Calculated properties

compound  symmetry  system  method  remark  result  expt.
TlMgAs  P4/nmm, No. 129  -  LDA  -  lowest ω_opt(Γ) (< 0 if imaginary) 47.09 cm-1  -
ZrHf3O8  I-42m, No. 121  -  sX-LDA  -  calculated band gap 5.84 eV  -
Li3Fr2Cl5  C2/m, No. 12  -  r2SCAN  -  heat of formation -2.11 eV per atom  -
Ag3AsSe4  P-43m, No. 215  -  PET-OMAD-S (machine-learned potential)  -  heat of formation 0.01 eV per atom  -
MoSe2  R-3m, No. 166  -  BEEF-vdW  without LO-TO splitting  maximum zone-center phonon frequency (no LO-TO splitting) 286 cm-1  MoSe2 (bilayer, P63/mmc): highest zone-centre phonon = 354 cm⁻¹ (few layers, 2 layers, 4 K, near-resonant Raman)
Al3BN3Sb  P3m1, No. 156  -  HSE06  -  average DOS within approximately ±0.2 eV of the Fermi level 0.121 states/eV per atom  -
NiHfGe2  P4/nmm, No. 129  -  PBEsol  -  c33 201.1 GPa; c44 97.83 GPa; isotropic Poisson ratio (VRH) 0.268; longitudinal wave speed cL in a polycrystal 4.836 km/s; transverse acoustic velocity vT in polycrystalline form 2.722 km/s; Debye temperature from elastic constants 361.7 K  -
CdMg2O3  Cmcm, No. 63  with the lattice vectors of Mg2ZnO3  r2SCAN  -  mean distance to the closest neighbouring atom 2.010 Å; mean Cd-site bond distance (CN = 6) 2.170 Å  -
InBa2O3Br  P4/nmm, No. 129  -1% (001) biaxial strain  PBEsol+D3(BJ)  -  strain energy 2.012 meV per atom; average in-plane stress (tensile positive) -1.702 GPa  -
WC-type MoC  -  -1% (0001) biaxial strain  TM  -  atomic volume 10.1 Å3/atom  -
AlCrMn  P4/nmm, No. 129  -  LDA  -  atomic volume 11.4 Å3/atom  -
pyrite TiO2  -  -  SevenNet-l3i5 (machine-learned potential)  -  atomic volume 9.8 Å3/atom  TiO2 (P42/mnm): volume = 10.39 Å³/atom (diffraction)
Ti4PN2S  P-6m2, No. 187  -  r2SCAN  -  atomic volume 12.1 Å3/atom  -
In4NAs2Sb  I-4, No. 82  -  r2SCAN  -  ρ_calc 5.941 g/cm^3; mean distance to the closest neighbouring atom 2.400 Å; unit-cell edge length a 5.956 Å; cell length c 11.74 Å; average first-shell bond length around the In site 2.216 Å  -
GaAl2N3  P-3m1  at 2 GPa  MS-PBEl  -  atomic volume 8.7 Å3/atom  -
In2CdSiO6  R-3, No. 148  -  PET-MAD-S 1.6 (machine-learned potential)  -  K0 165 GPa  -
Cu3Hg2  C2/m, No. 12  -  r2SCAN  without LO-TO splitting  maximum zone-center phonon frequency (no LO-TO splitting) 192 cm-1  -
Sn2ZrSe6  R-3, No. 148  -  LDA  -  heat of formation -0.59 eV per atom  -
TaTiCSi  Pmm2, No. 25  -  PBEsol  -  Debye temperature from elastic constants 426.1 K  -
MnB2  P6_3/mmc, No. 194  -  SevenNet-l3i5 (machine-learned potential)  without LO-TO splitting  maximum zone-center phonon frequency (no LO-TO splitting) 1003 cm-1  -
Ca4NSbTe  Cmcm  -  PET-OMat-S (machine-learned potential)  -  K0 45 GPa  -
LiCa2SrN  P4/mmm, No. 123  with the lattice vectors of SrCa2AgN  HSE06  -  average DOS within approximately ±0.2 eV of the Fermi level 0.533 states/eV per atom  -
RhTi3  Pm-3n, No. 223  -  PET-OMAD-S (machine-learned potential)  -  heat of formation -0.45 eV per atom  -
Zr3GeO8  I-42m, No. 121  -  r2SCAN+D3(BJ)-ATM  -  mean electronic dielectric constant ε∞ 4.784; n∞ (orientational average) 2.187; birefringence Δn (ne − no) -0.086  -